Calculated properties

BLiMgN2 (space group I-4m2) by PET-OMAD-S (machine-learned potential) → shear modulus (Hill average) 21.10 GPa, Young's modulus (Hill average) 58.18 GPa, elastic constant C11 112.9 GPa, elastic constant C12 46.50 GPa, elastic constant C13 65.02 GPa, elastic constant C33 160.3 GPa
Ag2InGaO4 (space group P-3m1) by HSE06 → median energy of the optical transitions 6.757 eV
AgAl6CoCu2 (space group P3m1) by PBEsol → volume 14.9 Å³ per atom
AlCo3Pt (space group Imm2), cell parameters taken from PtCu3Al by HISS → net magnetic moment 1.21 μB per atom
Ba2CoNNa (space group P4/mmm) by LDA → volume 23.2 Å³ per atom
LiNbO6W (space group P-421m) by r2SCAN → onset of strong absorption (10 per μm) 3.596 eV, reflectance at 589 nm 18.53 %, refractive index at 589 nm 2.511, extinction coefficient at 589 nm 0.000, refractive index at 193 nm 1.353, extinction coefficient at 193 nm 1.250
NiAs-type NbS (space group P63/mmc), started as NiAs type by LDA → computed band gap 0.00 eV
AgCu2Al4 (space group R-3m) by HISS → volume 16.8 Å³ per atom
MnRh3Sc2 (space group P-3m1) by PET-OMat-S (machine-learned potential) → elastic constant C44 60.94 GPa, Poisson's ratio (Hill average) 0.295, longitudinal speed of sound in a polycrystal 5.279 km/s, transverse speed of sound in a polycrystal 2.846 km/s, elastic Debye temperature 376.1 K
AuNiP (space group P4/nmm) by TM → density of states within about 0.2 eV of the Fermi level 0.690 states/eV per atom
Ir6TaW (space group P-6m2), (0001)-plane biaxial strain: +1% by BEEF-vdW → density of states within about 0.2 eV of the Fermi level 0.498 states/eV per atom, energy relative to the unstrained cell 5.756 meV/atom, mean in-plane stress, positive in tension 6.298 GPa
Co2NiPd (space group P3m1) by HSE06 → computed band gap 0.00 eV
CoCr3 (space group Pm-3n) by PBEsol → net magnetic moment 0.35 μB per atom
C16H24Br4CuN2 (space group C2) by r2SCAN+D3(BJ) (remark: doubtful) → hole mass (harmonic mean over directions) 5.527 m_e
Ti2CrCoPt2Al2 (space group Pmmm) by r2SCAN (remark: doubtful) → computed band gap 0.00 eV
CaHf3O9Pb2 (space group Cmmm), 3 GPa by evGW@r2SCAN → computed smallest direct gap 4.253 eV
CuO2Sr (space group Cmcm), -3.6% [001] uniaxial strain by PBEsol → volume 13.9 Å³ per atom
Li8O8PbSn (space group Amm2), cell parameters taken from Li8SnGeO8 by HSE06 → mean electron effective mass 0.60 electron masses
Rn (space group P63/mmc) by BEEF-vdW → volume 80.3 Å³ per atom
Ga2AlBN4 (space group Pm) by r2SCAN → mean electron effective mass 0.30 electron masses
Cl6MgSn (space group P312) by PBEsol+D3 → formation energy -1.45 eV per atom
BaCoO2 (space group P4/nmm) by r2SCAN (remark: not the ground state) → density of states within about 0.2 eV of the Fermi level 0.541 states/eV per atom, spin polarisation near the Fermi level -99.97 %, largest spin moment on one atom 2.541 μB
As4SSc4Zn (space group R3m), -1.5% axial strain along [11-20] at fixed cross-section by HSE06 → computed band gap 1.90 eV
Gd2BiO2 (space group I4/mmm) by rev-vdW-DF2+U → density of states within about 0.2 eV of the Fermi level 0.127 states/eV per atom, spin polarisation near the Fermi level -0.90 %, largest spin moment on one atom 6.850 μB
Gd2MoO2 (space group I4/mmm), +2% uniaxial strain along [001] by HSE06 → largest spin moment on one atom 6.866 μB
F6LiTiTl (space group P312) by SevenNet-0 (machine-learned potential) → bulk modulus 25 GPa
ordered TiW0.5Mo0.5Cr (space group C2/m) by r2SCAN → density of states within about 0.2 eV of the Fermi level 0.512 states/eV per atom
Co4GaMn3 (space group P4/mmm) by mBEEF → net magnetic moment 1.58 μB per atom
CsNa2NbSe4 (space group I-42m) by PET-MAD-S 1.6+D3(BJ) (machine-learned potential) → volume 32.3 Å³ per atom
CoRhV2 (space group P4/mmm), cell parameters taken from V2RhPt by HISS → computed band gap 0.00 eV
Pt7V6 (space group R-3m) by PET-OMat-S (machine-learned potential) → formation energy -0.23 eV per atom
Ag3PO4 (space group P-43m) by PBEsol → volume 14.0 Å³ per atom [experiment: Ag3PO4 (P-43n): volume = 13.68 Å³/atom (diffraction)]